First-principles data

HfSn2SiO8 (space group Pmmm), -1% biaxial strain in the (001) plane by r²SCAN -> theoretical electronic band gap 2.52 eV
Co1 Mn1 Ni3 Pd3 (space group P-4m2, tetragonal), +1% biaxial strain in the (001) plane, other dimensions held by GGA-PBEsol -> magnetic moment 1.06 Bohr magnetons per atom
Al1 Ga1 In1 N3 (space group Cmc21, orthorhombic), at 2.5 GPa by GGA-PBE -> theoretical Eg^dir 1.522 eV
B2 Hf1 (space group P6/mmm, hexagonal), on the lattice of AlB2 by CHGNet 0.3.0 (machine-learned potential) (remark: without LO-TO splitting) -> highest Γ-point phonon frequency 601 cm⁻¹
Ba1 O6 Ru2 Sr1 (space group Imm2, orthorhombic), -2% biaxial strain in the (001) plane by SevenNet-l3i5 (machine-learned potential) -> E(ε) − E(0) 8.009 meV/atom, average of the two in-plane principal stresses (tension taken as positive) -4.894 GPa
Co1 O6 Sr2 Ti1 (space group P4/mmm, tetragonal) by GGA-PBEsol -> volume 11.1 Å3/atom
ordered Mg0.5Cd0.5S (space group R3m, rhombohedral), +3% biaxial strain in the (10-10) plane, other dimensions held by GGA-PBEsol -> average distance from each atom to its closest neighbor 2.513 angstrom, minimum first-shell coordination distance d_min of Cd 2.552 angstrom, distance from cadmium to the furthest atom in its first coordination sphere 2.576 angstrom
MnTi2SnO6 (space group R3), +1% biaxial strain in the (0001) plane by GGA-PBE -> largest local magnetic moment (spin contribution) 4.397 μB
Ge1 Hf4 O16 Si1 Sn2 (space group P-4m2, tetragonal) by HSE06@PBE -> theoretical Eg^dir 5.170 eV
Zn2SeS (space group P63mc) by GGA-PBE (remark: doubtful: it includes the strain energy of another functional's geometry) -> heat of formation -0.73 eV atom⁻¹
SrMg2P2 (space group P-3m1), on the lattice of SrMg2As2 by PBE+D3(BJ) -> harmonic mean of the directional hole effective masses 0.318 m_0
Cl1 O1 Y1, ultrathin sheet, on the lattice of BiOCl by GGA-PBE -> theoretical Eg^dir 4.928 eV
bcc K by revPBE -> volume 67.2 Å3/atom; vs experimental value: volume 71.77 Å³/atom (66 K, diffraction)
Ru2GeSi (space group P21), +1% biaxial strain in the (001) plane by HSE06@PBE (remark: doubtful: the step to a band edge, which was taken from another method's bands, may not hold here) -> theoretical electronic band gap 0.24 eV; vs experimental value: unstrained RuSi0.5Ge0.5 (alloy, P213): band gap 0.2 eV (electrical transport)
Ag1 Br2 Cu1 (space group P3m1, trigonal), +0.5% biaxial strain in the (0001) plane by GFN1-xTB (tight binding) -> volume 27.8 Å3/atom
dolomite-type BaB2TiO6 (space group R-3) by LDA -> theoretical electronic band gap 2.54 eV